Computed values

1. zincblende cadmium(II) telluride, -0.5% uniaxial strain along [111]: PBE+D3(BJ) volume per atom 35 A^3/atom; vs measured: unstrained CdTe (F-43m): volume 34.01 Å³/atom (diffraction)
2. LuYO3 (space group P3m1): PBE volume per atom 13 A^3/atom
3. trigonal In3B3P5As (space group P3m1, No. 156), +1% uniaxial strain along [0001]: MACE-MPA-0 (machine-learned potential) volume per atom 19 A^3/atom
4. wurtzite gallium monoarsenide (space group P6_3mc, No. 186): PBE volume per atom 24 A^3/atom; vs measured: GaAs (F-43m): volume 22.59 Å³/atom (diffraction)
5. cubic Cu2Pt (space group Fm-3m, No. 225): MACE-MPA-0 (machine-learned potential) volume per atom 17 A^3/atom
6. monoclinic Al2B4N5P (space group Cm, No. 8), at 0.5 GPa: LDA volume per atom 11 A^3/atom
7. trigonal AlTlPAs (space group P3m1, No. 156): PET-MAD-S 1.6+D3(BJ) (machine-learned potential) volume per atom 25 A^3/atom
8. trigonal Cd3SSe2 (space group P3m1, No. 156): Stillinger-Weber (force field) volume per atom 27 A^3/atom
9. Zn2SbI (space group P-6m2), at 0.5 GPa: PBEsol volume per atom 24 A^3/atom
10. trigonal GST147, +2.4% biaxial strain in the (0001) plane: rVV10 volume per atom 34 A^3/atom
11. trigonal germanium(IV) selenide (space group P-3m1, No. 164): r²SCAN+rVV10 volume per atom 23 A^3/atom
12. monoclinic strontium zinc tungstate (space group P2_1/c, No. 14): PBE volume per atom 13 A^3/atom; vs measured: volume 12.52 Å³/atom (diffraction)
13. orthorhombic ZnCdNiFe (space group Pmm2, No. 25), -2.4% biaxial strain in the (001) plane: MACE-MPA-0 (machine-learned potential) volume per atom 14 A^3/atom
14. rhombohedral ordered Cd0.4Zn0.6S0.8Se0.2 (space group R3m, No. 160): PET-MAD-S 1.6+D3(BJ) (machine-learned potential) volume per atom 22 A^3/atom
15. hexagonal AlV6Sb (space group P-6m2, No. 187), at 7.5 GPa: PBE volume per atom 14 A^3/atom
16. tetragonal MnLa2Ba2O6 (space group I4/mmm, No. 139), -1.5% uniaxial strain along [110]: PBEsol volume per atom 16 A^3/atom
17. cubic Co4WNb (space group F-43m, No. 216): PBEsol volume per atom 12 A^3/atom
18. cubic elemental sulfur (space group Pm-3m, No. 221): PET-OMat-S (machine-learned potential) volume per atom 17 A^3/atom; vs measured: S (Fddd): volume 25.52 Å³/atom (diffraction)
19. orthorhombic AgCdPO4 (space group Cmcm, No. 63), -1.5% biaxial strain in the (001) plane: PBEsol volume per atom 12 A^3/atom
20. orthorhombic Li5PS4Cl2 (space group Amm2, No. 38): PET-MAD-S 1.6+D3(BJ) (machine-learned potential) volume per atom 18 A^3/atom
21. rhombohedral LaBa2SbO6 (space group R-3, No. 148): r²SCAN volume per atom 16 A^3/atom
22. OsSnSe (space group Pmn21): vdW-DF-cx volume per atom 20 A^3/atom
23. ZrSi2O6 (space group C222), at 3 GPa: r²SCAN+D3(BJ)-ATM volume per atom 16 A^3/atom
24. tetragonal YInSiMoS8 (space group I-4m2, No. 119): PBEsol volume per atom 24 A^3/atom
25. 2H-copper aluminum dioxide, at 8 GPa: PBEsol volume per atom 10 A^3/atom; vs measured: CuAlO2 (P63/mmc) at ambient pressure: volume 9.99 Å³/atom (diffraction)
26. orthorhombic SnZnCdO4 (space group Imma, No. 74), -1.5% uniaxial strain along [100]: PBEsol volume per atom 13 A^3/atom
27. tetragonal NiPd2MoGe2 (space group P-4m2, No. 115): MACE-MPA-0 (machine-learned potential) volume per atom 15 A^3/atom
28. tetragonal HfGeTi2O8 (space group P422, No. 89), at 15 GPa: PET-OMat-S (machine-learned potential) volume per atom 10 A^3/atom
29. zincblende indium monophosphide (space group F-43m, No. 216): SevenNet-0 (machine-learned potential) volume per atom 26 A^3/atom; vs measured: volume 25.03 Å³/atom (diffraction)
30. tetragonal GaNi2BaSi (space group I4mm, No. 107): LDA volume per atom 18 A^3/atom
31. B1 indium mononitride: rSCAN volume per atom 13 A^3/atom; vs measured: InN (P63mc): volume 15.39 Å³/atom (diffraction)
32. tetragonal barium aluminum tantalate (space group P4/mmm, No. 123): MACE-MPA-0 (machine-learned potential) volume per atom 13 A^3/atom